DFT results

Mg3NP [Pm-3m]
functional: GAM
calculated direct gap Eg,dir: 1.377 eV

Cu2ZnSiS4 [Pmn21], +0.75% biaxial strain in the (001) plane
functional: DD-RSH-CAM
calculated direct gap Eg,dir: 3.257 eV
measured: unstrained Cu2ZnSiS4 (wurtz-stannite, Pmn21): smallest direct gap 3.48 eV (single crystal, E parallel to c, extrapolated to 0 K, piezoreflectance)

LaH2Br [R-3m], at 3 GPa
functional: HISS
calculated direct gap Eg,dir: 4.028 eV

rutile tin(IV) oxide [P4_2/mnm], -0.75% biaxial strain in the (100) plane
functional: PBEsol
calculated direct gap Eg,dir: 0.964 eV
measured: unstrained SnO2 (tetragonal, P42/mnm): band gap 3.6 eV

MgZn2Te3 [Cmc2_1]
functional: HSE06
calculated direct gap Eg,dir: 2.609 eV

Cu2CaGeTe4 [I-42m], -0.8% biaxial strain in the (100) plane
functional: HSE06
calculated direct gap Eg,dir: 1.638 eV
elastic strain energy: 0.444 meV per atom
average in-plane stress (tensile positive): -0.287 GPa

Mg2SSe [P-4m2], +2.4% uniaxial strain along [001], other dimensions held
functional: HSE06
calculated direct gap Eg,dir: 3.732 eV

cubic strontium hafnium oxide, at 10 GPa
functional: HSE06
calculated direct gap Eg,dir: 5.715 eV
measured: SrHfO3 (Pnma): band gap 6.1 eV (film, spectroscopic ellipsometry)

Sr2SH2 [I4/mmm]
functional: LMBJ
calculated direct gap Eg,dir: 3.897 eV

cubic boron nitride, +2.4% biaxial strain in the (110) plane
functional: HSE06
calculated direct gap Eg,dir: 9.790 eV
measured: BN (hexagonal (layered), P63/mmc): smallest direct gap 6.42 eV (film, 300 K, photocurrent excitation spectroscopy)

zinc-blende CdTe [F-43m], +2.25% shear strain between [110] and [001]
functional: r²SCAN
calculated direct gap Eg,dir: 1.097 eV
measured: unstrained CdTe (F-43m): band gap 1.5 eV (bulk)

Na2AcLuSe4 [P2/m]
functional: MN15
remark: doubtful: the cell isn't fully relaxed
calculated direct gap Eg,dir: 4.120 eV

Sr2SnO2SeS [Cm], +1% biaxial strain in the (100) plane, other dimensions held
functional: TASK
calculated direct gap Eg,dir: 3.288 eV

PbTi2SnO6 [Amm2], +1.2% biaxial strain in the (001) plane
functional: PBEsol
calculated direct gap Eg,dir: 1.149 eV

wurtzite beryllium monoxide, +1.5% biaxial strain in the (11-20) plane
functional: PBE0
calculated direct gap Eg,dir: 9.969 eV
measured: unstrained BeO (P63mc): band gap 10.6 eV

monoclinic digallium trisulfide [Cc], at 2 GPa
functional: r²SCAN
calculated direct gap Eg,dir: 2.436 eV
measured: Ga2S3 (Cc) at ambient pressure: band gap 3.2 eV